DFT results

We ran GFN1-xTB (tight binding) on PtS2 [P-3m1] (+1.6% uniaxial strain along [1-100]) and found that its min. optical phonon freq. at Γ (imag. as negative) is 187.9 1/cm.
When AgK2I3 [P-3m1, no. 164] is calculated with PET-MAD-S 1.6 (machine-learned potential) (remark: without LO-TO splitting), the maximum zone-center phonon frequency (no LO-TO splitting) is 146 1/cm.
We ran PBEsol on GeSi3O8 [Immm, no. 71] ((001) in-plane biaxial strain of +0.75%) and found that its unit-cell parameter a is 5.513 angstrom, its lattice constant b is 6.035 angstrom, its c is 6.024 angstrom, its density ρ is 4.720 g/cm³, its mean distance to the closest neighbouring atom is 1.790 angstrom and its shortest center-to-vertex distance in the Ge coordination polyhedron is 1.871 angstrom.
When HfW2TiSi4 [Pmm2, no. 25] (biaxially strained by +2.4% in the (001) plane, cell otherwise fixed) is calculated with LDA (remark: doubtful), the strain energy E_s is 23.77 meV per atom.
When Gd2Cs3Cl6Br3 [R-3c, no. 167] is calculated with PBE+U, the unit-cell parameter a is 13.63 angstrom and the c is 19.36 angstrom.
We ran PBE+D3 on Li3AgCl3Br [I4mm] and found that its calculated direct gap E_g,dir is 3.450 eV.
When SnGeC2 [Cm, no. 8] ((001) in-plane biaxial strain of +0.5%) is calculated with rev-vdW-DF2, the average electron effective mass is 0.23 m0.
When SiSn [P63mc, no. 186] is calculated with MS2, the calculated direct gap E_g,dir is 0.569 eV.
We ran PET-OMat-S (machine-learned potential) on CoNiGeSi [Pm] (remark: without LO-TO splitting) and found that its maximum zone-center phonon frequency (no LO-TO splitting) is 378 1/cm.
We ran GFN1-xTB (tight binding) on GeSi2N4 [Pm, no. 6] and found that its volume per atom is 11.8 Å³/atom.
When Al3As2Sb [P3m1, no. 156] is calculated with GW (G₀W₀@LDA), the calculated E_gap is 1.16 eV.
When GeSiO4 [P21, no. 4] (+3% uniaxial deformation along [100], cell otherwise fixed) is calculated with PET-OMat-S (machine-learned potential), the strain energy E_s is 2.335 meV per atom and the axial stress under uniaxial loading (tensile positive) is 1.632 GPa.
When HfZr2N3 [P-3m1] (+2.25% uniaxial strain along [0001], other dimensions held) is calculated with CHGNet 0.3.0 (machine-learned potential), the strain energy E_s is 5.187 meV per atom and the axial stress under uniaxial loading (tensile positive) is 6.070 GPa.
We ran PET-OMat-S (machine-learned potential) on WMoN2 [P-3m1] (+5.4% shear strain between [0001] and [11-20]) and found that its strain energy E_s is 25.98 meV per atom and its τ is 14.99 GPa.
We ran PBEsol on a free-standing 2D crystal of HfSe2 (hafnium(IV) selenide) and found that its mean in-plane stiffness (2D Young's modulus) is 69.92 N/m.
When InB5N6 [P-6m2, no. 187] is calculated with r2SCAN+D3(BJ), the density ρ is 3.117 g/cm³, the mean distance to the closest neighbouring atom is 1.624 angstrom, the unit-cell parameter a is 2.813 angstrom, the c is 19.66 angstrom and the average distance from the In site to its 3 nearest neighbors is 1.624 angstrom.
We ran r2SCAN+SOC on cubic perovskite BiAlO3 [Pm-3m, no. 221] (under 5 GPa pressure) and found that its average electron effective mass is 0.22 m0.
We ran LDA on Ga2La [P6/mmm, no. 191] and found that its ΔH_f is -0.71 eV per atom. Experimentally, Ga2La (P6/mmm) has a formation enthalpy of -207.6 kJ/mol (298 K, direct synthesis calorimetry).
When SnHfS2Se2 [P2/m, no. 10] is calculated with RPBE, the DOS at the Fermi level is 0.124 states/eV per atom.
We ran PET-MAD-S 1.6 (machine-learned potential) on B2 RhTi (remark: doubtful: the cell is unstable against strain in DFT) and found that its Voigt–Reuss–Hill shear modulus is 20.28 GPa, its Young's modulus E in the Hill approximation is 58.42 GPa, its C11 is 166.6 GPa, its C12 is 161.1 GPa, its C44 is 55.12 GPa and its ν (Hill average) is 0.440.
When ZrTiGe2 [Amm2] (+0.75% uniaxial strain along [100]) is calculated with PET-OMat-S (machine-learned potential), the strain energy E_s is 0.425 meV per atom and the axial stress under uniaxial loading (tensile positive) is 0.980 GPa.
When Bi3SbO7 [P-1, no. 2] is calculated with PBE, the ΔH_f is -1.34 eV per atom.
When MgCdSSe [Cm, no. 8] is calculated with PET-OMat-S (machine-learned potential) (remark: without LO-TO splitting), the maximum zone-center phonon frequency (no LO-TO splitting) is 330 1/cm.
We ran PBE on cassiterite (tin(IV) oxide) ((110) in-plane biaxial strain of +2.4%) and found that its volume per atom is 13.1 Å³/atom. Experiment gives unstrained SnO2 (P42/mnm) a volume of 11.91 Å³/atom (diffraction).